DFT results

At the rVV10 level, Pb4Te2Br3Cl [Cm] shows a hole mass (harmonic mean over directions) of 0.692 m_e, a shear modulus (Hill average) of 11.31 GPa, a Young's modulus (Hill average) of 29.29 GPa, a highest zone-centre vibration of the computed cell of 149.1 cm⁻¹, an energy of mixing from Pb2TeBr2 and Pb2TeCl2 in the R-3m structure of 1.566 meV/atom and a Poisson's ratio (Hill average) of 0.295. At the HSE06 level, vacancy-ordered double perovskite cesium hexabromoplatinate(IV) [Fm-3m] shows a calculated smallest direct gap of 2.404 eV. Experiment gives it an optical gap of 1.88 eV (powder).